{"compound": "orthorhombic FeCoNi₂", "space_group": "Pmm2", "method": "optB86b-vdW", "calculated band gap [eV]": 0.00}
{"compound": "Ga2PAs", "space_group": "Cm", "system": "+1.5% biaxial strain in the (001) plane", "method": "HSE06@PBE", "calculated band gap [eV]": 1.35, "experiment": "unstrained Ga2PAs (alloy, F-43m): band gap = 2.0 eV (300 K)"}
{"compound": "BaCuB2O5", "space_group": "C2", "system": "+4.5% biaxial strain in the (001) plane", "method": "SCAN", "calculated band gap [eV]": 1.70}
{"compound": "Na2HCl", "space_group": "R-3m", "method": "PBEsol+D3(BJ)", "calculated band gap [eV]": 4.01}
{"compound": "2H-tin(IV) sulfide", "method": "HSEsol", "calculated band gap [eV]": 1.99, "experiment": "band gap = 2.1 eV (berndtite)"}
{"compound": "cubic perovskite barium titanium oxide", "method": "MS2", "calculated band gap [eV]": 2.12, "experiment": "band gap = 3.41 eV (thermal gap from high-temperature equilibrium conductivity (above 600 C), conductivity minimum vs PO2)"}
{"compound": "matlockite-type BaFCl", "space_group": "P4/nmm", "system": "+0.5% uniaxial strain along [110]", "method": "r²SCAN", "calculated band gap [eV]": 6.00}
{"compound": "trigonal Al₂AsSb", "space_group": "P3m1", "method": "PBE0", "calculated band gap [eV]": 1.46}
{"compound": "trigonal Ga₂AlN₃", "space_group": "P3m1", "system": "+1.5% strain applied along the [112̄0] axis", "method": "r²SCAN+D3(BJ)", "calculated band gap [eV]": 2.76, "experiment": "Ga2AlN3 (alloy, P63mc): band gap = 4.09 eV (film, photoluminescence peak)"}
{"compound": "tetragonal Hg₂Cd", "space_group": "I4/mmm", "method": "LDA", "calculated band gap [eV]": 0.00}
{"compound": "Ti3NbC4", "space_group": "P-43m", "system": "-2% uniaxial strain along [110]", "method": "LDA", "calculated band gap [eV]": 0.00}
{"compound": "SnMoSe4", "space_group": "P-3m1", "system": "at 1 GPa", "method": "LDA", "calculated band gap [eV]": 0.00}
{"compound": "monoclinic In₆Sn", "space_group": "C2/m", "method": "PBE", "calculated band gap [eV]": 0.00}
{"compound": "InAlPSb", "space_group": "Pmm2", "system": "+2% biaxial strain in the (001) plane", "method": "HSE06", "calculated band gap [eV]": 0.75}
{"compound": "Hf2ZrTiN4", "space_group": "P2/m", "system": "-2% biaxial strain in the (001) plane", "method": "PBEsol", "calculated band gap [eV]": 0.00}
{"compound": "cubic BaSrTiZrO₆", "space_group": "F4̄3m", "method": "HSE06", "calculated band gap [eV]": 3.93}